[PBE+D3(BJ)] KH2N (P42/ncm) (remark: without LO-TO splitting): top optical phonon = 3347 cm-1; vs expt.: KH2N (P21/m): highest zone-centre phonon 3253 cm⁻¹ (powder, 295 K, ATR FT-IR)
[GGA-PBEsol] ordered Cd0.75Hg0.25Te (P3m1, #156) (remark: without LO-TO splitting): top optical phonon = 156 cm-1
[GGA-PBE] SnO2 (P4_2/nmc, #137), pressurized to 2 GPa (remark: without LO-TO splitting): top optical phonon = 698 cm-1; vs expt.: SnO2 (rutile, P42/mnm) at ambient pressure: highest zone-centre phonon 779.5 cm⁻¹ (powder, 80 K, Raman spectroscopy)
[PET-OMAD-S (machine-learned potential)] CsCl-type SiRu (Pm-3m, #221) (remark: without LO-TO splitting): top optical phonon = 241 cm-1
[SevenNet-l3i5+D3(BJ) (machine-learned potential)] ordered W0.5Mo0.5SSe (P-6m2, #187) (remark: without LO-TO splitting): top optical phonon = 456 cm-1
[GGA-PBEsol] SiO2 (Pna2_1, #33) (remark: without LO-TO splitting): top optical phonon = 1184 cm-1; vs expt.: SiO2 (rutile (stishovite), P42/mnm): highest zone-centre phonon 967 cm⁻¹ (Raman scattering)
[DFT-LDA] rock-salt CsCl (Fm-3m, #225) (remark: without LO-TO splitting): top optical phonon = 121 cm-1; vs expt.: CsCl (Pm-3m): highest zone-centre phonon 101 cm⁻¹ (film, far-infrared transmission)
[PET-OMat-S (machine-learned potential)] AgGeN (P6_3mc, #186) (remark: without LO-TO splitting): top optical phonon = 528 cm-1